Simulation summary

Sc-Ag-Ga compound Sc2AgGa2 (P4/mbm, no. 127) by DFT-HSE06 -> volume per atom 19.1 Å3/atom
cesium thallium rhodium fluoride Cs2TlRhF6 (Fm-3m, no. 225) by DFT-r2SCAN -> volume per atom 19.6 Å3/atom
nickel niobium oxide NiNb2O6 (P42/mnm, no. 136) by CHGNet 0.3.0 (machine-learned potential) -> volume per atom 11.8 Å3/atom; vs lab value: NiNb2O6 (Pbcn): volume 11.09 Å³/atom (diffraction)
Ti-Zn-Rh compound Ti2ZnRh5 (I4/mmm, no. 139) by BEEF-vdW -> volume per atom 14.4 Å3/atom